compound; symmetry; experiment; theory; result
Cu2ZnSiSe2S2; C2, no. 5; -; DFT-r2SCAN; "smallest principal value of the conduction-band effective mass tensor 0.19 mₑ; electron effective mass in the heaviest direction 0.23 mₑ; electron DOS mass 0.19 mₑ; interband spacing to the next-higher band at the electron band edge 0.81 eV; minimum energy separation to the next conduction band for states near the CBM 0.73 eV; energy of the lowest opposite-spin conduction state above the conduction band minimum 0.00 eV"
luzonite-type In3GaAs4; P-43m, no. 215; In3GaAs4 (alloy, F-43m): electron mass = 0.039 m_e (30 nm, 4.2 K, far-infrared cyclotron resonance); r2SCAN+rVV10; "smallest principal value of the conduction-band effective mass tensor 0.03 mₑ; electron effective mass in the heaviest direction 0.03 mₑ; interband spacing to the next-higher band at the electron band edge 1.54 eV; minimum energy separation to the next conduction band for states near the CBM 1.44 eV; energy of the lowest opposite-spin conduction state above the conduction band minimum 0.00 eV; hole effective mass in the lightest direction 0.45 mₑ"
SrBi2O6; P-31m, no. 162; -; DFT-r2SCAN; "smallest principal value of the conduction-band effective mass tensor 0.40 mₑ; electron effective mass in the heaviest direction 0.55 mₑ; interband spacing to the next-higher band at the electron band edge 2.27 eV; minimum energy separation to the next conduction band for states near the CBM 2.16 eV; energy of the lowest opposite-spin conduction state above the conduction band minimum 0.00 eV; hole effective mass in the lightest direction 2.82 mₑ"
CdSbSe2Cl; C2/m, no. 12; -; r2SCAN+rVV10; "smallest principal value of the conduction-band effective mass tensor 0.15 mₑ; electron effective mass in the heaviest direction 0.96 mₑ; interband spacing to the next-higher band at the electron band edge 0.98 eV; minimum energy separation to the next conduction band for states near the CBM 0.57 eV; energy of the lowest opposite-spin conduction state above the conduction band minimum 0.00 eV; hole effective mass in the lightest direction 0.52 mₑ"
FeSi-type RuGe; -; -; DFT-r2SCAN; "smallest principal value of the conduction-band effective mass tensor 2.00 mₑ; electron effective mass in the heaviest direction 2.00 mₑ; interband spacing to the next-higher band at the electron band edge 0.48 eV; minimum energy separation to the next conduction band for states near the CBM 0.00 eV; energy of the lowest opposite-spin conduction state above the conduction band minimum 0.00 eV; hole effective mass in the lightest direction 1.97 mₑ"
DyAgTe2; P-421m, no. 113; -; DFT-r2SCAN; "smallest principal value of the conduction-band effective mass tensor 0.29 mₑ; electron effective mass in the heaviest direction 0.77 mₑ; interband spacing to the next-higher band at the electron band edge 0.28 eV; minimum energy separation to the next conduction band for states near the CBM 0.03 eV; energy of the lowest opposite-spin conduction state above the conduction band minimum 0.00 eV; hole effective mass in the lightest direction 0.38 mₑ"
ScAlCO; P63mc, no. 186; -; DFT-r2SCAN; "smallest principal value of the conduction-band effective mass tensor 0.48 mₑ; electron effective mass in the heaviest direction 2.30 mₑ; interband spacing to the next-higher band at the electron band edge 0.22 eV; minimum energy separation to the next conduction band for states near the CBM 0.08 eV; energy of the lowest opposite-spin conduction state above the conduction band minimum 0.00 eV; hole effective mass in the lightest direction 0.66 mₑ"
InAl2N3; Cmc21, no. 36; -; a calculation of effective masses (r2SCAN on HSE06's structure, without spin-orbit coupling); "smallest principal value of the conduction-band effective mass tensor 0.28 mₑ; electron effective mass in the heaviest direction 0.29 mₑ; electron DOS mass 0.28 mₑ; interband spacing to the next-higher band at the electron band edge 2.41 eV; minimum energy separation to the next conduction band for states near the CBM 2.33 eV; energy of the lowest opposite-spin conduction state above the conduction band minimum 0.00 eV"
ScAl7N8; Cm, no. 8; -; a calculation of effective masses (r2SCAN on HSE06's structure, without spin-orbit coupling); "smallest principal value of the conduction-band effective mass tensor 0.32 mₑ; electron effective mass in the heaviest direction 0.33 mₑ; electron DOS mass 0.32 mₑ; interband spacing to the next-higher band at the electron band edge 0.61 eV; minimum energy separation to the next conduction band for states near the CBM 0.48 eV; energy of the lowest opposite-spin conduction state above the conduction band minimum 0.00 eV"
Cd4ZnSe5; R3m; -; r2SCAN+rVV10; "smallest principal value of the conduction-band effective mass tensor 0.11 mₑ; electron effective mass in the heaviest direction 0.11 mₑ; interband spacing to the next-higher band at the electron band edge 1.23 eV; minimum energy separation to the next conduction band for states near the CBM 1.06 eV; energy of the lowest opposite-spin conduction state above the conduction band minimum 0.00 eV; hole effective mass in the lightest direction 0.63 mₑ"
KScS2; R-3m, no. 166; -; r2SCAN+rVV10; "smallest principal value of the conduction-band effective mass tensor 0.63 mₑ; electron effective mass in the heaviest direction 1.03 mₑ; interband spacing to the next-higher band at the electron band edge 1.75 eV; minimum energy separation to the next conduction band for states near the CBM 1.59 eV; energy of the lowest opposite-spin conduction state above the conduction band minimum 0.00 eV; hole effective mass in the lightest direction 0.51 mₑ"
Al5As3S3; Pmm2; -; r2SCAN+rVV10; "smallest principal value of the conduction-band effective mass tensor 0.23 mₑ; electron effective mass in the heaviest direction 0.58 mₑ; interband spacing to the next-higher band at the electron band edge 0.71 eV; minimum energy separation to the next conduction band for states near the CBM 0.09 eV; energy of the lowest opposite-spin conduction state above the conduction band minimum 0.00 eV; hole effective mass in the lightest direction 0.17 mₑ"
SrBiO3; R3, no. 146; -; DFT-r2SCAN; "smallest principal value of the conduction-band effective mass tensor 3.47 mₑ; electron effective mass in the heaviest direction 3.82 mₑ; interband spacing to the next-higher band at the electron band edge 2.04 eV; minimum energy separation to the next conduction band for states near the CBM 1.70 eV; energy of the lowest opposite-spin conduction state above the conduction band minimum 0.00 eV; hole effective mass in the lightest direction 11.02 mₑ"
Mg2Ge3O8; P4332, no. 212; -; DFT-r2SCAN; "smallest principal value of the conduction-band effective mass tensor 0.36 mₑ; electron effective mass in the heaviest direction 0.36 mₑ; interband spacing to the next-higher band at the electron band edge 2.01 eV; minimum energy separation to the next conduction band for states near the CBM 1.91 eV; energy of the lowest opposite-spin conduction state above the conduction band minimum 0.00 eV; hole effective mass in the lightest direction 22.42 mₑ"
cubic antiperovskite Ca3BiN; -; -; a calculation of effective masses (r2SCAN on HSE06's structure, without spin-orbit coupling); "smallest principal value of the conduction-band effective mass tensor 0.28 mₑ; electron effective mass in the heaviest direction 0.28 mₑ; electron DOS mass 0.52 mₑ; interband spacing to the next-higher band at the electron band edge 0.00 eV; minimum energy separation to the next conduction band for states near the CBM 0.00 eV; energy of the lowest opposite-spin conduction state above the conduction band minimum 0.00 eV"